Computed values

We ran r2SCAN meta-GGA on K2NiF4-type PbBa₂O₄ and found that its bulk modulus B is 97 GPa. We ran r²SCAN+U+rVV10 on V2OF8 (Cc) and found that its bulk modulus B is 22 GPa. We ran r2SCAN meta-GGA on Na3LiAl4Te8 (P-4) and found that its bulk modulus B is 26 GPa. When CdRbAs (P4/nmm) is calculated with r²SCAN+rVV10, the bulk modulus B is 29 GPa. We ran r²SCAN+rVV10 on LiGe10MoTe8Se4 (P3m1) and found that its bulk modulus B is 40 GPa. When InZn₃LiS₅ (C2) is calculated with r²SCAN+rVV10, the bulk modulus B is 63 GPa. When K2ZnSe2 (Ibam) is calculated with r2SCAN meta-GGA, the bulk modulus B is 24 GPa. We ran r2SCAN meta-GGA on Rb₂GeBr₄ (Pnma) and found that its bulk modulus B is 11 GPa. When ScGdRb₂O₄ (P2/m) is calculated with r²SCAN+rVV10, the bulk modulus B is 97 GPa. When Ga₂FeS₄ (I4̄) is calculated with r2SCAN meta-GGA, the bulk modulus B is 48 GPa. We ran r2SCAN meta-GGA on Rb2B10O14(OH)4·H2O (P-1) and found that its bulk modulus B is 35 GPa. We ran r²SCAN+rVV10 on AgAlTe2 (I-42d) and found that its bulk modulus B is 50 GPa. When Cs₂K₂Ge₄Ta₂O₁₅ (C2) is calculated with r2SCAN meta-GGA, the bulk modulus B is 49 GPa. We ran r2SCAN meta-GGA on Bi2Ge3O9 (P63/m) and found that its bulk modulus B is 50 GPa. When Ti₄PdTe₈ (P3̄m1) is calculated with r2SCAN meta-GGA, the bulk modulus B is 45 GPa. We ran r2SCAN meta-GGA on Pt₄Ni₉SiTe₂₅ (P3) and found that its bulk modulus B is 42 GPa. When CoScSi (P6̄2m) is calculated with r2SCAN meta-GGA, the bulk modulus B is 123 GPa. We ran r2SCAN meta-GGA on ZnGe₂P₂ (I4₁/amd) and found that its bulk modulus B is 79 GPa. We ran r2SCAN meta-GGA on GaPtBa₂O₂ (P4/nmm) and found that its bulk modulus B is 89 GPa. When W₁₀Ta₅Rb₄N₂₀ (Amm2) is calculated with r2SCAN meta-GGA, the bulk modulus B is 218 GPa. We ran r2SCAN meta-GGA on Cr₂AgF₇ (C2/c) and found that its bulk modulus B is 50 GPa. When Ga₂Te₃ (P6₁) is calculated with r²SCAN+rVV10, the bulk modulus B is 30 GPa. We ran r2SCAN meta-GGA on W₂N₃ (Cm) and found that its bulk modulus B is 287 GPa. When Zr₃N₄ (P2₁/m) is calculated with DFT (PBEsol), the bulk modulus B is 226 GPa. In the lab, Zr3N4 (I-43d) shows a bulk modulus of 217 GPa (give or take 20, corrected for porosity, by picosecond laser ultrasonics, on a porous, oxygen-bearing polycrystal).